First-principles data

SevenNet-0+D3(BJ) (machine-learned potential) gives Ga₄Te₂SeS [P3m1, #156] an incompressibility of 26 GPa.

PBE predicts that Ti₂CaPbO₆ [P4/mmm, #123] has a calculated direct gap Eg,dir of 2.145 eV.

HSE06@PBE gives AlGaN2 [P4/mmm] a calculated direct gap Eg,dir of 3.447 eV.

PBEsol0 gives MoWO₆ [P4mm, #99] (biaxial ε∥ = -1.5%, (001) plane) a calculated direct gap Eg,dir of 1.877 eV.

PBEsol gives hexagonal Gd2O3 [P-3m1] (-4.5% uniaxial strain along [1-100], other dimensions held) (remark: without LO-TO splitting) a maximum zone-center phonon frequency (no LO-TO splitting) of 514 cm-1. In the lab, unstrained Gd2O3 (Ia-3) shows a highest zone-centre phonon of 569 cm⁻¹ (powder, Raman).

HSE06 gives AlGaSc₂O₆ [P-6m2, #187] (+2.4% strain applied along the [11-20] axis) a calculated Eg of 4.97 eV.

r2SCAN predicts that ZnMgO₂ [Cmmm, #65] (biaxial ε∥ = +1.6%, (001) plane) has a volume per atom of 12.5 Å³/atom.

PBE+U gives Ag₃PdMn₂O₆ [C2/m, #12] a largest atomic spin magnetic moment of 3.900 μB.

WC predicts that Ag3Sn [Pm-3m] has an elastic stiffness coefficient c44 of 36.66 GPa, a ν (Hill average) of 0.379, a polycrystalline longitudinal elastic wave velocity vl of 3.722 km/s, an isotropic aggregate VS of 1.644 km/s and an elastic-constant Debye temperature TD of 209.0 K.

SevenNet-l3i5+D3(BJ) (machine-learned potential) gives alpha-quartz SiO₂ (-3.6% strain applied along the [0001] axis) an E_strain of 5.290 meV per atom and a uniaxial stress (+ tensile, − compressive) of -3.736 GPa.

LDA+U gives MnCd₄S₅ [R3m, #160] a largest atomic spin magnetic moment of 4.465 μB.

PBE predicts that Sc3InN4 [R-3m] has an effective mass of electrons of 0.43 m_0.

r2SCAN gives SnCdO₂ [P4/nmm, #129] (at the lattice parameters of ZnSnO₂) a calculated direct gap Eg,dir of 0.865 eV.

MACE-MPA-0 (machine-learned potential) predicts that CaLaFe2O6 [Fm-3m] has a polycrystalline longitudinal elastic wave velocity vl of 7.075 km/s, an isotropic aggregate VS of 3.926 km/s and an elastic-constant Debye temperature TD of 570.9 K.

SevenNet-l3i5 (machine-learned potential) predicts that FeCo [R-3m] has a volume per atom of 11.0 Å³/atom. Measurements on FeCo (Pm-3m) find a volume of 11.66 Å³/atom (diffraction).

LDA predicts that PtSi [Pnma, #62] (under 12 GPa) has a volume per atom of 14.0 Å³/atom. As measured, PtSi (Pnma) at ambient pressure has a volume of 14.95 Å³/atom (diffraction).